Computed values

| formula | symmetry | system | theory | remark | V/N [Å³ per atom] | measured |
|---|---|---|---|---|---|---|
| AlB2-type yttrium diboride | - | -0.75% uniaxial strain along [1-100] | GGA-PBEsol | - | 12 | unstrained YB2 (P6/mmm): volume 12.12 Å³/atom (diffraction) |
| Cd4Al6O12S | I-43m | - | SevenNet-l3i5+D3(BJ) (machine-learned potential) | - | 15 | - |
| HfZn | Pm-3m | - | GGA-PBEsol | - | 17 | - |
| PtNi3Cu2Al4 | P3m1 | -0.5% biaxial strain in the (10-10) plane | PET-OMat-S (machine-learned potential) | - | 14 | - |
| NaMgNdHg | F-43m | -2% uniaxial strain along [001] | r²SCAN | not the ground state | 28 | - |
| zircon-type ScPO4 | I41/amd | -1% biaxial strain in the (001) plane | GGA-PBEsol | - | 10 | unstrained ScPO4 (I41/amd): volume 10.50 Å³/atom (diffraction) |
| BaCaRuO4 | I4mm | -1% biaxial strain in the (001) plane | CHGNet 0.3.0 (machine-learned potential) | - | 14 | - |
| SnO2 | Fddd | - | GGA-PBEsol | - | 23 | SnO2 (P42/mnm): volume 11.92 Å³/atom (diffraction) |
| RuNiSi2 | P2_1 | -1.6% uniaxial strain along [001] | GGA-PBEsol | - | 12 | - |
| PtZn2 | Fm-3m | - | GGA-PBE | - | 18 | - |
| CdSiN2 | R3m | -1% biaxial strain in the (0001) plane | r²SCAN | - | 12 | - |
| W3ZrSi5 | Cm | - | rev-vdW-DF2 | - | 15 | - |